First-principles data

LDA gives Ga4PNSb2 (I-4, no. 82) (remark: without LO-TO splitting) a highest-frequency Γ mode without LO–TO splitting of 536 cm⁻¹.

PBE predicts that VTaZrY (Pmm2, no. 25) has a density of states N(E) averaged over approximately E_F ± 0.2 eV of 1.098 states/eV per atom and a mean Fermi speed of 2.830 10⁵ m/s.

HSEsol gives BaCaTi2O6 (Pmm2) a computed E_g^dir of 4.138 eV.

MACE-MPA-0 (machine-learned potential) gives SnTiSr2O6 (P4/mmm, no. 123) (uniaxial strain ε = +1% along [100]) an E(ε) − E(0) of 0.928 meV/atom and a σ (uniaxial, tension positive) of 2.269 GPa.

EAM (force field) gives ordered W0.8Mo0.2 (R-3m, no. 166) ((0001)-plane biaxial strain: +2%) a frequency of the lowest Γ-point optical mode (negative values denote imaginary frequencies) of 145.3 cm⁻¹.

r2SCAN+D3(BJ) gives CuBiTe2 (Pnma) a directionally averaged hole effective mass (harmonic mean) of 0.669 mₑ.

LDA predicts that ordered Ga0.5Al0.5Bi (P-4m2, no. 115) (uniaxial strain ε = +1% along [001]) has an E(ε) − E(0) of 0.430 meV/atom and a σ (uniaxial, tension positive) of 0.473 GPa.

PBE+U gives MnP2O7 (P21, no. 4) an E_f of -2.39 eV atom⁻¹.

PBEsol predicts that ordered Hf0.5Zr0.25Ti0.25O2 (P2, no. 3) ((001)-plane biaxial strain: +2%) has a first-shell Ti bond distance (max.) of 1.994 Å and a relative change in the (001) interplanar spacing of -2.498 %.

GW (G0W0 from PBE) gives 4H-SiC a computed E_g^dir of 4.275 eV. As measured, SiC (3C, F-43m) has a smallest direct gap of 6.0 eV (298 K).

r2SCAN+D3(BJ) gives GaN (P-6m2) (remark: doubtful: it includes the strain energy of another functional's geometry) a ΔE relative to the WZ phase of 946.0 meV/atom.

PBEsol gives Sr2AlNbO6 (P4/mmm) (+1.5% uniaxial strain along [100]) a computed E_g^dir of 1.064 eV.

PBEsol gives LaYPt4Ga4 (P4mm) an a of 4.156 Å, a lattice parameter c of 10.69 Å, a crystal density of 11.57 g/cm³, an average nearest-neighbor distance ⟨d_NN⟩ of 2.623 Å, a shortest center-to-vertex distance in the Ga coordination polyhedron of 2.415 Å and a first-shell Ga bond distance (max.) of 2.555 Å.

r2SCAN gives perovskite NiKF3 ((001)-plane biaxial strain: -0.75%) (remark: not the ground state) a mean atomic volume of 12.7 Å3/atom.

SCAN predicts that TaGaO4 (Cmc21, no. 36) has a computed bandgap of 2.81 eV. In the lab, TaGaO4 (P2/c) shows a band gap of 4.61 eV (powder, diffuse reflectance).

MS2 gives Ni3Co3Ru2 (P-4m2, no. 115) (fixed Fe2Co3Ni3 cell) a total magnetic moment per atom of 1.07 μB per atom.

SevenNet-0 (machine-learned potential) predicts that SrAg4SbBi (R3m, no. 160) has a G_H of 6.86 GPa, a modulus of elasticity (Hill average) of 19.61 GPa, a stiffness matrix element C11 of 76.74 GPa, a stiffness matrix element C12 of 46.95 GPa, a stiffness matrix element C13 of 31.86 GPa and a stiffness matrix element C33 of 54.51 GPa.

rev-vdW-DF2 predicts that fcc Ag has a density of states N(E) averaged over approximately E_F ± 0.2 eV of 0.268 states/eV per atom, a mean Fermi speed of 14.18 10⁵ m/s, a G_H of 30.08 GPa, a modulus of elasticity (Hill average) of 82.01 GPa, a stiffness matrix element C11 of 120.8 GPa and a stiffness matrix element C12 of 89.43 GPa. Measurements on it find a shear modulus of 29 GPa (polycrystal, cast block, average over directions, torsion), a Young's modulus of 83 GPa (fcc), a C11 of 124 GPa (single crystal, 300 K) and a C12 of 93 GPa (single crystal, 300 K).

SCAN gives GaAu3 (Pm-3m, no. 221) a density of states N(E) averaged over approximately E_F ± 0.2 eV of 0.342 states/eV per atom, a mean Fermi speed of 9.872 10⁵ m/s, a G_H of 2.71 GPa, a modulus of elasticity (Hill average) of 8.09 GPa, a stiffness matrix element C11 of 149.3 GPa and a stiffness matrix element C12 of 142.8 GPa.

LAK gives CoNiAu2Sn4 (P2/m) (remark: doubtful: it includes the strain energy of another functional's geometry) an E_f of 0.07 eV atom⁻¹.

PW91 predicts that PbGeSi2O8 (C2) (remark: doubtful: it includes the strain energy of another functional's geometry) has an E_f of -1.89 eV atom⁻¹.

GFN1-xTB (tight binding) predicts that Pb5SSe4 (Immm) (+1.2% uniaxial strain along [001]) has a mean atomic volume of 25.5 Å3/atom.

PET-MAD-S 1.6 (machine-learned potential) predicts that Ga3As2Sb (P3m1, no. 156) ((0001)-plane biaxial strain: +2%) has a mean atomic volume of 25.6 Å3/atom.

PBE+D3(BJ) predicts that Ga4Te2SeS (P3m1) (+2.4% biaxial strain in the (0001) plane, other dimensions held) has an average nearest-neighbor distance ⟨d_NN⟩ of 2.519 Å, a shortest center-to-vertex distance in the S coordination polyhedron of 2.470 Å and a first-shell S bond distance (max.) of 2.470 Å.

PBE+D3(BJ) gives Al3SbAs2 (I-4m2) a frequency of the lowest Γ-point optical mode (negative values denote imaginary frequencies) of 67.65 cm⁻¹.

r2SCAN gives zinc-blende Si0.5Ge0.5 (F-43m, no. 216) ((001)-plane biaxial strain: -2.25%) a computed bandgap of 0.50 eV. In experiments on Si0.5Ge0.5 (alloy, amorphous), the optical gap is 1.43 eV (film, hydrogenated a-Si,Ge:H, about 50 at.% Ge, magnetron sputtered, Tauc plot).

PBE+D3 predicts that a two-dimensional structure of AuCl (under an in-plane biaxial strain of +0.5%) has an E(ε) − E(0) of -0.040 meV/atom and an avg. in-plane σ_2D (tension > 0) of 0.091 N/m.

HSE06@PBE predicts that a two-dimensional structure of W3Se5S has a computed E_g^dir of 2.276 eV.

PBEsol gives RuNiCuAl (P4mm) (+2% uniaxial strain along [001]) an a of 2.892 Å, a lattice parameter c of 5.780 Å, a crystal density of 8.596 g/cm³, an average nearest-neighbor distance ⟨d_NN⟩ of 2.476 Å, a shortest center-to-vertex distance in the Ru coordination polyhedron of 2.549 Å and a first-shell Ru bond distance (max.) of 2.912 Å.

PBE+U gives Fe12Gd2P7 (P-6, no. 174) a largest single-site spin moment (m_max) of 6.880 Bohr magnetons.

LDA predicts that half-Heusler ErNiBi (F-43m) has a total magnetic moment per atom of 0.96 μB per atom.

PET-OMat-S (machine-learned potential) predicts that ordered Hf0.5Zr0.5 (P-6m2, no. 187) has a bulk modulus B_0 of 97 GPa.